Calculated properties

Q: What does r²SCAN give for BaNa<sub>4</sub>P<sub>2</sub> (space group R-3m, rhombohedral)?
A: The formation enthalpy is -0.67 eV atom⁻¹.

Task: estimate the vdW-DF3-opt1 result for Pd<sub>2</sub>Sc<sub>3</sub>Zn (space group P4/mmm, tetragonal).
Answer: volume 17.6 Å³ per atom

Q: What does GGA-PBEsol give for I<sub>6</sub>InSeTl (space group I-4, tetragonal)?
A: The hole eff. mass (directional harmonic avg.) is 0.575 m₀, the elastic constant C<sub>11</sub> is 36.35 GPa, the elastic constant C<sub>12</sub> is 10.47 GPa, the elastic constant C<sub>13</sub> is 13.08 GPa and the elastic constant C<sub>33</sub> is 35.49 GPa.

Q: What does HSE12s give for half-Heusler PdSnZr?
A: The lowest optical phonon frequency at Γ (imaginary shown as negative) is 178.3 cm⁻¹.

Task: estimate the r2SCAN+D3(BJ)-ATM result for As<sub>4</sub>Ca<sub>4</sub>HgZn<sub>3</sub> (space group P1, triclinic).
Answer: volume 23.1 Å³ per atom

Q: What does r2SCAN+D3(BJ) give for hafnium trisulphide (space group P2<sub>1</sub>/m, monoclinic) (uniaxial strain ∥ [010]: -4.5%)?
A: The maximum distance from Hf to its first-shell neighbors is 2.708 angstrom and the average transverse strain is 1.021 %.

Task: estimate the r2SCAN+D3(BJ) result for S<sub>5</sub>Sb<sub>4</sub> (space group P2<sub>1</sub>, monoclinic) (under 2 GPa).
Answer: calculated E<sub>gap</sub> 1.27 eV

Q: What does r²SCAN give for HfIrPtNi (space group Pmmm)?
A: The density is 17.52 g/cc, the mean nearest-neighbour distance is 2.719 angstrom, the a is 3.811 angstrom, the lattice constant b is 3.878 angstrom and the mean Hf-site bond distance (CN = 12) is 2.757 angstrom.

Task: estimate the HSE result for ZrAs (space group R3m).
Answer: volume 20.2 Å³ per atom
In experiments on ZrAs (P63/mmc), the volume is 20.16 Å³/atom (diffraction).

Q: What does HSE give for Pd<sub>5</sub>Rh (space group P4/mmm, tetragonal) ((100) plane strained biaxially by -3%, remaining dimensions unchanged)?
A: The lowest optical phonon frequency at Γ (imaginary shown as negative) is 73.45 cm⁻¹.

Task: estimate the WC result for aluminium (uniaxial strain ∥ [111]: -2.4%).
Answer: near-Fermi-level density of states (DOS, window half-width ≈ 0.2 eV) 0.374 states/eV per atom, mean Fermi speed 14.88 10⁵ m/s, direction-averaged Drude plasma frequency 12.43 eV, ab-plane unscreened plasma frequency 12.60 eV, c-axis unscreened plasma energy 12.09 eV and orientation-averaged ρλ product 4.988 10⁻¹⁶ Ω m²
When unstrained Al (Fm-3m) is measured, the plasma energy is 12.3 eV (Drude fit to optical data), the plasma energy is 15.1 eV (Drude plasma energy), the plasma energy is 12.5 eV (298 K, intraband Drude strength, optical) and the product of resistivity and mean free path is 7.6 10⁻¹⁶ Ω m² (single crystal, by Fuchs' model, residual resistivity against thickness).

Task: estimate the HSE result for copper selenophosphate (space group P-43m, cubic) (-0.5% (001) biaxial strain).
Answer: strain energy E<sub>s</sub> 0.242 meV per atom and mean in-plane stress (negative in compression) -0.374 GPa

Q: What does HSE give for Al<sub>3</sub>AsGaN<sub>2</sub>Sb (space group Pmm2, orthorhombic)?
A: The calculated E<sub>gap</sub> is 0.00 eV.

Task: estimate the DFT-LDA result for K3AuS2 (space group R-3c).
Answer: m<sub>e</sub>* 0.49 m₀

Q: What does GGA-PBEsol give for S<sub>4</sub>Sr<sub>2</sub>Th (space group Cmmm, orthorhombic)?
A: The volume is 30.3 Å³ per atom.

Task: estimate the MS-B86bl result for AuPdSb (space group F-43m, cubic).
Answer: near-Fermi-level density of states (DOS, window half-width ≈ 0.2 eV) 0.463 states/eV per atom and mean Fermi speed 8.082 10⁵ m/s